crystal	symmetry	system	functional	result	measured
ordered In$_{0.25}$Al$_{0.75}$N	Cmmm	-	r2SCAN	lattice constant a 5.985 Å; lattice constant b 8.446 Å; lattice constant c 2.978 Å	-
AuK$_2$Sb	Cmcm	cadmium substitutional on gold ($\mathrm{Cd_{Au}}$), 1 out of 8	r2SCAN	lattice constant a 10.48 Å; lattice constant b 8.042 Å; lattice constant c 6.464 Å; mean distance from the doped site to its 2 nearest neighbours 2.749 Å; change in volume per atom 0.140 %	-
Co$_2$IrSc$_4$	R$\bar{3}$m	-	r2SCAN	lattice constant a 4.421 Å; lattice constant c 21.52 Å	-
BiCl$_5$Hg$_4$S$_2$	P2$_1$	lead substitutional on mercury ($\mathrm{Pb_{Hg}}$) (site 2 of 4), 1 out of 8	r2SCAN	lattice constant a 8.162 Å; lattice constant b 10.64 Å; lattice constant c 9.087 Å; mean distance from the doped site to its 2 nearest neighbours 2.849 Å; change in volume per atom 3.003 %	-
Fe$_3$MnNi	I4mm	-	r2SCAN	lattice constant a 2.838 Å; lattice constant c 14.98 Å; density 7.738 g/cm³; mean distance to the nearest neighbour 2.471 Å; shortest distance between two atoms 2.428 Å	-
AgLaSeTe	R$\bar{3}$m	nitrogen substitutional on selenium ($\mathrm{N_{Se}}$), 1 out of 8	r2SCAN	lattice constant a 4.692 Å; lattice constant c 36.87 Å; mean distance from the doped site to its 4 nearest neighbours 2.581 Å; change in volume per atom -1.558 %	-
KOsF6	R-3	-	r2SCAN	lattice constant a 7.394 Å; lattice constant c 7.324 Å; density 4.932 g/cm³; mean distance to the nearest neighbour 2.016 Å; shortest distance between two atoms 1.900 Å	a = 7.487, c = 7.487 Å (diffraction)
AgS$_2$Y	P2/m	-	PBEsol	lattice constant a 6.482 Å; lattice constant b 3.996 Å; lattice constant c 6.888 Å	-
tetragonal NaAg$_{2}$AsO$_{4}$	No. 121	-	HSE06	lattice constant a 4.959 Å; lattice constant c 9.996 Å; density 5.103 g/cm³; mean distance to the nearest neighbour 1.938 Å; shortest distance between two atoms 1.692 Å	-
BeCd$_4$SSe$_4$	R3m	-	HSE06	lattice constant a 4.161 Å; lattice constant c 51.72 Å; density 5.183 g/cm³; mean distance to the nearest neighbour 2.495 Å; shortest distance between two atoms 2.194 Å	-
WPt9In2	P4/mmm	-	r2SCAN	lattice constant a 3.988 Å; lattice constant c 11.99 Å	-
Al$_3$NiRhRu	P4mm	-	r2SCAN	lattice constant a 2.980 Å; lattice constant c 8.635 Å	-
GaS	R$\bar{3}$m	iridium substitutional on gallium ($\mathrm{Ir_{Ga}}$), 1 out of 14	r²SCAN+D3(BJ)	lattice constant a 3.605 Å; lattice constant c 22.96 Å; mean distance from the doped site to its 4 nearest neighbours 2.325 Å; change in volume per atom -0.204 %	-
MoO$_3$-II	P2$_1$/m	gold substitutional on molybdenum ($\mathrm{Au_{Mo}}$), 1 out of 8	r²SCAN+rVV10	lattice constant a 3.824 Å; lattice constant b 3.733 Å; lattice constant c 7.083 Å; mean distance from the doped site to its 4 nearest neighbours 1.947 Å; change in volume per atom -0.571 %	-
Si2C3	Cm	Ge substituting for C (site 6 of 6), 1 in 30	HSE06	lattice constant a 10.15 Å; lattice constant b 3.005 Å; lattice constant c 7.394 Å; mean distance from the doped site to its 4 nearest neighbours 2.044 Å; change in volume per atom 2.707 %	-
Sc2InAlC	P4/mmm	-	r2SCAN	lattice constant a 4.608 Å; lattice constant c 4.004 Å	-